Computed values

According to r²SCAN, Al3BP2As2 in Pmm2 (remark: doubtful: it includes the strain energy of another functional's geometry) has an E_form of -0.41 eV per atom.

According to GGA-PBEsol, HfTaSi in Pnma has an E_form of -0.74 eV per atom.

At the DFT-LDA level, wurtzite GaN in P63mc shows an E_form of -0.99 eV per atom. When it is measured, the formation enthalpy is -100 kJ/mol, or -0.54 eV/atom.

According to GGA-PBE, Mg2Pb4S5Se in P3m1 has an E_form of -0.68 eV per atom.

At the GGA-PBEsol level, GeHfO3 in Pm-3m (remark: doubtful) shows an E_form of -2.14 eV per atom.

At the DFT-LDA level, KLaZr2O6 in Imm2 (remark: doubtful: it includes the strain energy of another functional's geometry) shows an E_form of -3.54 eV per atom.

According to AM05, In4NAs2Sb in Pmm2 (remark: doubtful: it includes the strain energy of another functional's geometry) has an E_form of 0.01 eV per atom.

At the r2SCAN+rVV10 level, WAg in Pm-3m shows an E_form of 1.28 eV per atom.